Calculated properties

crystal, space group, case, method, remark, volume per atom [Å3/atom], experiment
Cd2HfZrO6, "I4/m, #87", -, SevenNet-0 (machine-learned potential), -, 13.2, -
InGaSe2, "I222, #23", "(001) biaxial strain, ε = +1%", PET-MAD-S 1.6 (machine-learned potential), -, 26.5, -
Cd4Se3S, "P-43m, #215", -, r²SCAN, -, 28.0, -
Ge5Sn, I-4m2, +1.5% uniaxial strain along [001], CHGNet 0.3.0 (machine-learned potential), doubtful: it relaxed to a cell whose proportions differ from the given one's by over 8%, 25.8, -
MgMn6Sn6, "P6/mmm, #191", -, CHGNet 0.3.0 (machine-learned potential), -, 17.8, -
In2GaAs3, "Cmc2_1, #36", -, PET-OMat-S+D3(BJ) (machine-learned potential), -, 26.6, -
Ni3Pd3Sn2, "Pmm2, #25", -, PET-OMat-S (machine-learned potential), -, 14.8, -
CdZn3Se4, "P3m1, #156", -, WC, -, 23.7, -
TiVO4, P-421m, -2% uniaxial strain along [001], PBEsol, -, 9.9, -
beta-Si3N4, -, starting from the P63 structure, PBE, -, 10.7, "volume 10.39 Å³/atom (200 K, diffraction)"
In2Ga5As7, "P1, #1", "(100) biaxial strain, ε = -1.2%", PET-MAD-S 1.6 (machine-learned potential), -, 24.0, -
PdHg2Zn, "Pmm2, #25", "(001) biaxial strain, ε = -1.5%", PET-OMat-S (machine-learned potential), -, 18.8, -
SrAl2Si2, P-3m1, +1% uniaxial strain along [0001], PBE, -, 23.0, -
Li2TaNbO6, "R-3, #148", -, PET-OMAD-S (machine-learned potential), -, 10.6, -
Sr3ZrHf2O9, "P4/mmm, #123", "(110) biaxial strain, ε = -1.5%", PBEsol, -, 13.7, -
Li4Cl3Br, "R-3m, #166", P = 4 GPa, PBE, -, 16.3, -